Q: What does PBE0 give for HgCdSeTe (R3m, no. 160)?
A: The computed minimum vertical band gap is 0.889 eV.

Task: estimate the WC result for C15 TiCo2 (Fd-3m).
Answer: density of electronic states g(E) within roughly 0.2 eV on either side of the Fermi level 1.352 states/eV per atom

Q: What does DFT-r2SCAN give for stannite Cu2CdSnSe4 (I-42m, no. 121) (at 4 GPa)?
A: The volume is 23.2 Å³ per atom.
Experimentally, Cu2CdSnSe4 (I-42m) at ambient pressure has a volume of 24.26 Å³/atom (diffraction).

Q: What does HSEsol give for Al5P3As2 (R3m) (on the lattice of Ga5P3As2)?
A: The computed band-gap energy is 1.96 eV.

Q: What does PET-OMAD-S+D3(BJ) (machine-learned potential) give for YSc2In2N5 (R3m)?
A: The formation energy per atom is -1.24 eV atom⁻¹.

Q: What does DFT-PBEsol give for AgPbAs (P4_2/mmc, no. 131) (at 1.5 GPa)?
A: The volume is 26.5 Å³ per atom.

Task: estimate the GFN1-xTB (tight binding) result for B8N6PAs (Pmm2) (remark: without LO-TO splitting).
Answer: highest optical phonon frequency at Γ 1636 cm⁻¹

Task: estimate the DFT-PBEsol result for SnGeSi4O12 (C2, no. 5) (under biaxial strain of -2.4% in the (001) plane).
Answer: longest center-to-vertex distance in the Ge coordination polyhedron 1.742 Å and out-of-plane strain normal to (001) 0.918 %

Task: estimate the DFT-PBEsol result for In3NP2 (Pm).
Answer: volume 21.6 Å³ per atom

Task: estimate the PBE0@PBE result for ZrGeSi2O8 (P2/m) (+2% biaxial strain in the (100) plane, other dimensions held).
Answer: computed minimum vertical band gap 4.142 eV

Task: estimate the rVV10 result for Ge3Si (P-4m2, no. 115) ((100) in-plane biaxial strain of -3%, no out-of-plane cell relaxation).
Answer: total energy per atom referenced to zero strain 23.45 meV/atom and direction-averaged in-plane stress σip (positive for tension) -5.733 GPa

Q: What does DFT-PBEsol give for HfZr3O8 (Pm, no. 6)?
A: The formation energy per atom is -3.57 eV atom⁻¹.

Task: estimate the DFT-PBE result for SiZrO4 (I-4m2, no. 119) (under biaxial strain of -1.2% in the (001) plane).
Answer: total energy per atom referenced to zero strain 3.249 meV/atom and direction-averaged in-plane stress σip (positive for tension) -3.507 GPa

Q: What does DFT-r2SCAN give for cubic perovskite AgMgF3?
A: The bulk modulus B0 is 96 GPa.

Q: What does DFT-PBE give for Ba2TiSnO6 (Amm2, no. 38) (uniaxial strain ∥ [001]: +1%)?
A: The electron effective mass m* is 0.45 m0.

Q: What does SevenNet-0 (machine-learned potential) give for Ga (Cmce) (remark: doubtful: it relaxed to a cell whose proportions differ from the given one's by over 8%)?
A: The lowest zone-centre optic mode frequency (negative when imaginary) is 56.23 cm⁻¹.

Q: What does DFT-PBE give for Bi2RuFeO6 (R3) (remark: doubtful: it includes the strain energy of another functional's geometry)?
A: The formation energy per atom is -1.03 eV atom⁻¹.

Q: What does TPSS give for Na2PtO2 (Immm, no. 71) ((001) in-plane biaxial strain of +2.4%, no out-of-plane cell relaxation) (remark: doubtful)?
A: The hole conductivity effective mass (directional harmonic mean) is 2.340 m0.

Q: What does PBE+D3(BJ) give for alpha-quartz SiO2 (P3_221, no. 154) (at 10 GPa)?
A: The computed band-gap energy is 6.30 eV.
When SiO2 (quartz, P3121) at ambient pressure is measured, the band gap is 9.0 eV (approximate).

Q: What does DFT-r2SCAN give for LaHfNO2 (I212121)?
A: The hole conductivity effective mass (directional harmonic mean) is 1.158 m0.

Task: estimate the TPSS result for Cd2SSe (I2_12_12_1, no. 24).
Answer: computed band-gap energy 0.98 eV

Q: What does PET-OMAD-S (machine-learned potential) give for WTiO4 (Cmmm, no. 65)?
A: The lowest zone-centre optic mode frequency (negative when imaginary) is -32.80 cm⁻¹.

Task: estimate the DFT-PBEsol result for CoMo3 (Immm, no. 71) (remark: not the ground state).
Answer: magnetization M 0.29 μB/atom

Task: estimate the SevenNet-0 (machine-learned potential) result for 2H-Ag (under biaxial strain of +0.75% in the (11-20) plane).
Answer: volume 18.2 Å³ per atom
Experiment gives unstrained Ag (P63/mmc) a volume of 17.81 Å³/atom (diffraction).

Q: What does DFT-PBEsol give for Mg3SnZn2O6 (Cm)?
A: The Sn-site bond length averaged over the 4 nearest neighbours is 2.207 Å.

Q: What does DFT (LDA) give for CrMnV2O8 (C2/m, no. 12) (under biaxial strain of -0.5% in the (001) plane)?
A: The magnetization M is 0.57 μB/atom.

Q: What does B3LYP give for Cu2WS2Se2 (P2, no. 3) (uniaxial strain ∥ [010]: +4.5%)?
A: The computed minimum vertical band gap is 2.726 eV.

Q: What does DFT-PBEsol give for BeHg3S3Se (R3m)?
A: The formation energy per atom is -0.28 eV atom⁻¹.

Q: What does revTPSS give for GaSc3N4 (P-43m, no. 215)?
A: The volume is 13.9 Å³ per atom.

Q: What does DFT-PBEsol give for Zr3Mo3GaSn (R3) (at 3 GPa)?
A: The volumetric strain is -1.803 %.

Q: What does PET-OMat-S (machine-learned potential) give for BaFe2P2 (I4/mmm, no. 139)?
A: The volume is 18.1 Å³ per atom.
Experiment gives it a volume of 18.35 Å³/atom (diffraction).

Q: What does DFT (LDA) give for a sheet of HfSe2 (+1.6% biaxial strain in its plane)?
A: The lowest zone-centre optic mode frequency (negative when imaginary) is 96.99 cm⁻¹.